DFT results

* CdZn$_{2}$O$_{3}$ (space group Cmc2$_{1}$, No. 36): PBEsol+D3 (remark: doubtful: it includes the strain energy of another functional's geometry) ΔH$_{f}$ -1.3 eV per atom
* YIr$_{4}$Ge$_{6}$ (space group I$\bar{4}$2m, No. 121): PET-OMat-S (machine-learned potential) ΔH$_{f}$ -0.5 eV per atom
* MgZnSiGeO$_{6}$ (space group Cm, No. 8): RPA@r2SCAN ΔH$_{f}$ -2.3 eV per atom
* CsK$_{2}$Li$_{3}$Se$_{3}$O$_{12}$ (space group Imm2, No. 44): r²SCAN (remark: doubtful: the cell's symmetry or starting geometry may have kept it from a lower structure) ΔH$_{f}$ -1.5 eV per atom
* Bi$_{2}$Te$_{2}$Se (space group P2$_{1}$/m, No. 11): DFT-LDA (remark: doubtful: it includes the strain energy of another functional's geometry) ΔH$_{f}$ -0.2 eV per atom [measured: Bi2Te2Se (R-3m): formation enthalpy = -102 kJ/mol (at 298 K, by electromotive force measurements)]
* HfZr3Se12 (space group Cm): r2SCAN+rVV10 ΔH$_{f}$ -1.2 eV per atom
* NbPd$_{2}$Al$_{3}$ (space group P4/mmm, No. 123): HSE (remark: doubtful: it includes the strain energy of another functional's geometry) ΔH$_{f}$ -0.8 eV per atom
* La$_{2}$PdGa$_{10}$ (space group I4/mmm, No. 139): HSE (remark: doubtful: it includes the strain energy of another functional's geometry) ΔH$_{f}$ -0.6 eV per atom
* Na$_{2}$AlScTeSe$_{3}$ (space group C2/m, No. 12): HSE ΔH$_{f}$ -1.3 eV per atom
* corundum-type divanadium trioxide: OFR2 (remark: doubtful: it includes the strain energy of another functional's geometry) ΔH$_{f}$ -2.5 eV per atom [measured: formation enthalpy = -1219 kJ/mol (298 K)]
* Zn$_{3}$HgSSe$_{3}$ (space group Pm, No. 6): GGA-PBEsol ΔH$_{f}$ -0.5 eV per atom
* TiSn$_{2}$ (space group Fddd, No. 70): GAM (remark: doubtful: it includes the strain energy of another functional's geometry) ΔH$_{f}$ -0.2 eV per atom
* BaMgAu (space group P-62m): MACE-MPA-0 (machine-learned potential) ΔH$_{f}$ -0.5 eV per atom
* Y$_{3}$PSbAs (space group C2/m, No. 12): r2SCAN+D3(BJ) (remark: doubtful: it includes the strain energy of another functional's geometry) ΔH$_{f}$ -1.7 eV per atom
* SnGe$_{2}$C$_{3}$Si$_{2}$ (space group P1, No. 1): DFT-LDA ΔH$_{f}$ 0.4 eV per atom
* Sr$_{2}$MgPd$_{4}$Sb$_{3}$ (space group P$\bar{4}$m2, No. 115): HSE ΔH$_{f}$ -1.0 eV per atom